Computed values

## cesium strontium fluoride (CsSrF₃) (R3̄c, rhombohedral), ion: F, by: vacancy, directions: 1
a learned potential (on structures that it relaxed and DFT didn't) results
activation energy for fluorine migration by the vacancy mechanism along the most favourable path, from a machine-learned interatomic potential: 0.38 eV

## Zr₂OsPdAs₂ (zirconium osmium palladium arsenide) (P2₁/m, monoclinic)
GGA-PBEsol results
formation energy: -0.9 eV/atom

## zinc tungstate (ZnWO₄) (I4̄, tetragonal)
rev-vdW-DF2 results
magnetization M: 0.0 μB/atom

## Si: the Si(001) surface with 3 O and 3 H added, structure 06ed01
r²SCAN results
E − E_initial: -0.67 eV

## LaB₂C₂ (P4/mbm, tetragonal)
r2SCAN+rVV10 results
magnetization M: 0.0 μB/atom

## MgScAlO₄ (magnesium scandium aluminum oxide) (R3m, rhombohedral)
r²SCAN results
ρ: 3.54 g/cm^3
energy relative to competing phases: 54 meV atom⁻¹
cohesive energy per atom: 6.33 eV/atom

## Ga₂₀In₁₆N₃₆:Sr (thickness 400 nm, background doping 4e17 cm⁻³)
VASP (PBE+U) results
defect level above the VBM: 0.7507 eV
log₁₀ τ_SRH: -8.77 s
V_OC: 1.30 V
solar energy conversion efficiency: 5.53 %

## KTlCuCl₃ (potassium thallium copper chloride) (Cmcm, orthorhombic)
rev-vdW-DF2 results
magnetization M: 0.0 μB/atom

## Sr–vacancy pair in polar HfO₂ (four-coordinated vacancy site, Δμ(O) = −4.5 eV)
VASP (PBEsol, Makov-Payne) results
remark: Fermi level 2 eV below the conduction edge
ΔE_f: 2.46 eV

## In2O3: In2O3 with 1 N and 2 Sn added, and 2 In removed, in charge state +1, structure 8936e6
r²SCAN results
E − E_initial: -0.16 eV

## sodium magnesium hydride (NaMgH₃) (Fd3̄m, cubic)
r²SCAN results
formation energy: -0.2 eV/atom
measured: NaMgH3 (Pnma): formation enthalpy -145 kJ/mol (from hydrogen's equilibrium pressures)

## −1 charge state of the NV defect in diamond
VASP (PBE) results
D value: 2973 MHz
zero-field splitting parameter E: 0.474 MHz
contact hyperfine parameter a for ¹³C on site C1: 95.8 MHz
anisotropic HFCC b of ¹³C at C1: 26.5 MHz

## Ni₂Sb (nickel antimonide) (Pnma, orthorhombic), compare: mixture
RPBE results
GGA-RPBE energy gap: 0.00 eV

## podlesnoite (BaCa₂(CO₃)₂F₂)
r²SCAN results
volume: 13 A^3/atom
measured: volume 13.27 Å³/atom (diffraction)

## RaBaPt₂Si₂ (radium barium platinum silicide) (P2₁, monoclinic), (101) face
r²SCAN results
specific surface energy: 0.8 J m⁻²

## LaPt2Ge2 (P4/nmm), (201) surface
r²SCAN results
work function: 3.7 eV

## H3C–Si(O)–S–Si–OH dimers at +1.5% strain
GGA-PBE results
E_strain + E_steric: 0.95 eV per dimer
ionisation energy I: 4.22 eV

## ZnCl2 (P42/nmc), (001) surface
r2SCAN+rVV10 results
CBM depth below vacuum (semi-local functional): 3.70 eV
semilocal ionisation potential IP = E_vac − E_V: 8.03 eV

## AcIr₃B₂ (actinium iridium boride) (P6/mmm, hexagonal)
r²SCAN results
magnetization M: 0.0 μB/atom

## TiN-gated stack of 1.8-nm-thick HfO₂ on 0.7-nm-thick SiO₂ with 1 O at the second atomic plane and with 3 of the O-plane sites and 4 of the contact-plane sites left empty
VASP (PBE) results
threshold voltage V_th: -0.544 V
channel sheet carrier density: 20.6 10¹²/cm²
effective workfunction: 3.66 eV

## four-coordinate Cl with Ti and Si neighbors in Y₂O₃ (Δμ(O) = −4.2 eV)
HSE results
optical depth of the first trapped electron: 3.57 eV
binding energy (BE): 0.489 eV

## silver (Ag) (Fm3̄m, cubic), (111) face, sites: 1
RPA, on RPBE's structures results
S adsorption energy (RPA): -0.41 eV

## barium hydride fluoride (BaHF) (Pnma, orthorhombic)
a fit to the RPA's screening (on r2SCAN's bands) results
inverse range of the dielectric screening: 1.28 Å⁻¹

## Li₂GeMoO₆ (R3, rhombohedral)
r2SCAN+rVV10 results
formation energy: -2.1 eV/atom